According to MACE-MPA-0 (machine-learned potential), ZnHgCdTe<sub>3</sub> (space group P3m1) has a volume of 34 Å³ per atom.
According to r²SCAN, ZnBa<sub>3</sub>As<sub>2</sub>O (space group P4/mmm) (P = 1 GPa) has a volume of 32 Å³ per atom.
At the LDA level, Ga<sub>3</sub>PAsSb (space group P3m1) shows a volume of 23 Å³ per atom.
At the HSE06+D3 level, C<sub>26</sub>H<sub>18</sub>Se<sub>2</sub> (space group P-1) (P = 4 GPa) shows a volume of 9 Å³ per atom. In experiments on C26H18Se2 (P-1) at ambient pressure, the volume is 11.06 Å³/atom (292 K, diffraction).